Q: What does TPSS give for MgBiSeS (R3m)?
A: The DOS near E_F (about ±0.2 eV) is 0.325 states/eV per atom and the mean Fermi speed is 5.832 10⁵ m/s.

Q: What does r2SCAN give for Al₃Sc₂In₂N₇ (I4/mmm)?
A: The calculated band gap E_g is 0.94 eV.

Q: What does HSE06 give for LuBiO₄ (P2₁/c) (+1% uniaxial strain along [001], other dimensions held)?
A: The nearest-neighbor distance averaged over all atoms is 2.086 Å, the shortest Bi–neighbor distance in the first coordination shell is 2.036 Å and the d_max from Bi to its first coordination shell is 2.141 Å.

Q: What does vdW-DF2 give for In₂Al₄AsPSb₄ (Cm)?
A: The ΔE_f is -0.28 eV/atom.

Task: estimate the PET-MAD-S 1.6+D3(BJ) (machine-learned potential) result for Ga₅C₃N (P6₃mc) (on the lattice of Al5C3N).
Answer: bulk modulus 221 GPa

Task: estimate the r2SCAN result for TiN (Pm-3m).
Answer: average volume per atom 11.6 A^3/atom
Experiment gives TiN (Fm-3m) a volume of 9.49 Å³/atom (diffraction).

Task: estimate the r2SCAN result for ordered Mo₀.₅W₀.₅S₁.₇₅Te₀.₂₅ (P3m1).
Answer: calculated band gap E_g 0.56 eV

Task: estimate the r²SCAN+D3(BJ) result for C₂H₈IN (C2/m) (at 3 GPa) (remark: without LO-TO splitting).
Answer: maximum zone-center phonon frequency (no LO-TO splitting) 3173 1/cm

Task: estimate the r2SCAN result for ordered LiHf₀.₅Zr₁.₅N₃ (Cm) (at 2 GPa).
Answer: calculated band gap E_g 2.15 eV

Task: estimate the r2SCAN result for Pb2MgWO6 (P21/c).
Answer: strong optical absorption onset E_onset at 10 μm⁻¹ 3.396 eV, R at 589 nm 21.33 %, refractive index n (λ = 589 nm) 2.716, extinction coefficient k at 589 nm 0.000, refractive index n (λ = 193 nm) 2.198 and extinction coefficient k at 193 nm 1.388

Task: estimate the r²SCAN+D3(BJ) result for C₂H₄N₂Se₂ (P2₁/c).
Answer: electron effective mass 1.10 m_0

Task: estimate the HSE06 result for In3Al2As2Sb3 (Cm) (+1% biaxial strain in the (001) plane).
Answer: d_max from As to its first coordination shell 2.682 Å and lattice strain perpendicular to the (001) planes -0.826 %

Q: What does PBEsol+SOC give for NbCuAl (Imma) (on the lattice of ZrCuAl)?
A: The calculated band gap E_g is 0.00 eV.

Q: What does HSE06 give for A15 V₃Pt (Pm3̄n) (at 4.5 GPa)?
A: The calculated band gap E_g is 0.00 eV.
Measurements on V3Pt (Pm-3n) at ambient pressure find a band gap of 0 eV (a metal, no gap).

Task: estimate the TM result for CoPt7 (Fm-3m) (spins ferromagnetic).
Answer: DOS near E_F (about ±0.4 eV) 1.073 states/eV per atom, DOS spin polarization near E_F -15.72 % and maximum site-projected spin moment 2.215 μ_B

Task: estimate the r²SCAN+rVV10 result for Ni₂InSn₃ (P4₂/mcm).
Answer: ΔE_f -0.20 eV/atom

Task: estimate the HSE06 result for Zn₃Al₂S₅Se (R3).
Answer: average volume per atom 21.5 A^3/atom

Task: estimate the MACE-MPA-0 (machine-learned potential) result for Fe₇Ni₃ (C2/m) (+1% uniaxial strain along [001]).
Answer: strain energy per atom 0.391 meV/atom and tension-positive uniaxial stress 1.032 GPa

Q: What does r2SCAN give for ScInC₃N₆ (Cm) (remark: doubtful)?
A: The reciprocal of the direction-averaged inverse hole effective mass is 1.389 m_0.

Task: estimate the rVV10 result for C₈H₇ClO₂Ru (P1̄) (at 4 GPa) (remark: doubtful: the cell isn't fully relaxed).
Answer: reciprocal of the direction-averaged inverse hole effective mass 3.064 m_0

Task: estimate the rigid-ion Morse (force field) result for BaSnO3 (R-3) (at 5 GPa).
Answer: average volume per atom 15.5 A^3/atom
As measured, BaSnO3 (Pm-3m) at ambient pressure has a volume of 13.87 Å³/atom (diffraction).

Task: estimate the MACE-MPA-0 (machine-learned potential) result for In₈AsPS₄ (Amm2).
Answer: ΔE_f -0.20 eV/atom

Q: What does LDA give for Li₇Cu (Pmmm) (remark: doubtful: it includes the strain energy of another functional's geometry)?
A: The total-energy difference E − E_Cmmm is 7.53 meV/atom.

Q: What does r2SCAN give for TlCrIO₆ (C2) (spins parallel)?
A: The net magnetic moment μ is 0.22 Bohr magnetons per atom.